First-principles data

Calculations on ordered Ta<sub>0.5</sub>Nb<sub>0.5</sub> (Cmmm) (on the lattice of TaMo) with WC yield a density of states at the Fermi level of 1.289 states/eV per atom and a mean Fermi velocity of 5.774 10⁵ m/s.
Calculations on SnZnO<sub>2</sub> (P-6m2) with MACE-MPA-0 (machine-learned potential) yield a volume of 15.1 Å³/atom.
Experimentally, BN (hexagonal (layered), P63/mmc) has a smallest direct gap of 6.42 eV (film, 300 K, photocurrent excitation spectroscopy). Calculations on w-BN (P6<sub>3</sub>mc) (-0.8% biaxial strain in the (11-20) plane) with HSE06@PBE yield a calculated smallest direct gap of 10.02 eV.
Calculations on TaMnFe (Amm2) with PBEsol yield a lattice constant a of 7.829 Å, a lattice constant b of 4.711 Å, a lattice constant c of 8.118 Å, a density of 12.94 g/cm³, a mean distance to the nearest neighbour of 2.451 Å and a shortest distance from Mn to its first shell of neighbours of 2.271 Å.
When Pt3Zn (Pm-3m) is measured, the volume is 14.75 Å³/atom (diffraction). Calculations on L12 Pt<sub>3</sub>Zn (Pm-3m) with PBE yield a volume of 15.2 Å³/atom.
With LDA, we obtain for GaAl<sub>2</sub>P<sub>3</sub> (I-4m2) an elastic constant C33 of 135.6 GPa and an elastic constant C44 of 65.69 GPa.
In experiments on TiO2 (anatase, I41/amd), the smallest direct gap is 3.5 eV. Calculations on TiO<sub>2</sub> (P6<sub>4</sub>22) with GLLB-SC yield a calculated smallest direct gap of 5.937 eV.
With revPBE+D3(BJ), we obtain for Li<sub>3</sub>Ge (Fm-3m) an elastic constant C44 of 56.25 GPa and a Poisson's ratio (Hill average) of 0.194.
When InP (F-43m) is measured, the band gap is 1.35 eV (cubic (-43m)). With HSE06, we obtain for cubic InP (F-43m) a calculated band gap of 1.65 eV.
With GFN1-xTB (tight binding), we obtain for ordered Si<sub>0.5</sub>Ge<sub>0.25</sub>Sn<sub>0.25</sub> (R3m) (-1% uniaxial strain along [11-20]) a volume of 24.5 Å³/atom.
With PBE, we obtain for TaW<sub>4</sub>C<sub>5</sub> (P-6m2) (+4.5% biaxial strain in the (0001) plane) a calculated band gap of 0.00 eV.
Calculations on a 2D sheet of InS (on the lattice of InSe) with PBE (remark: without LO-TO splitting) yield a highest zone-center phonon frequency of 252 cm-1.
With PBE, we obtain for NiCu2Hg (P4/mmm) a density of 11.60 g/cm³, a mean distance to the nearest neighbour of 2.674 Å, a lattice constant a of 3.781 Å, a lattice constant c of 3.870 Å and a mean distance from the Hg site to its 12 nearest neighbours of 2.695 Å.
Calculations on Cu<sub>4</sub>In<sub>3</sub>ScO<sub>8</sub> (P2/m) with PBEsol yield a calculated smallest direct gap of 0.713 eV.
With PBE, we obtain for BaGa<sub>2</sub>O<sub>4</sub> (Cc) a calculated smallest direct gap of 3.079 eV.
Calculations on CdSnN<sub>2</sub> (R3m) with LDA yield a volume of 15.2 Å³/atom.
With PBEsol, we obtain for a 2D sheet of NiO<sub>2</sub> (+3% biaxial strain in its plane) (remark: without LO-TO splitting) a highest zone-center phonon frequency of 630 cm-1.
With LDA, we obtain for ordered W<sub>0.5</sub>Mo<sub>0.5</sub>O<sub>3</sub> (Imma) (+1.2% uniaxial strain along [001]) a calculated band gap of 0.16 eV.
Calculations on Sr<sub>2</sub>MnVO<sub>5</sub> (Ima2) with PBE+U yield a volume of 14.7 Å³/atom.
With PBE+D3(BJ), we obtain for HfPtS<sub>4</sub> (P2/m) (-1.5% uniaxial strain along [001]) a lowest optical phonon at the zone centre (negative if imaginary) of -83.91 cm⁻¹.
With PBEsol, we obtain for a 2D sheet of GeInSbTe<sub>4</sub> a mean distance to the nearest neighbour of 2.916 Å, a height between the outermost atoms of 10.64 Å, a lattice constant a of 4.198 Å and a mean distance from the In site to its 6 nearest neighbours of 2.985 Å.
With MACE-MPA-0 (machine-learned potential), we obtain for Ba<sub>2</sub>PbSnO<sub>6</sub> (P4/mmm) a volume of 15.6 Å³/atom.
Calculations on AlWCAs (P3m1) with PBEsol yield a volume of 15.9 Å³/atom.
With MEAM (force field), we obtain for FeCoNi (P3m1) (+1% uniaxial strain along [0001]) a volume of 11.3 Å³/atom.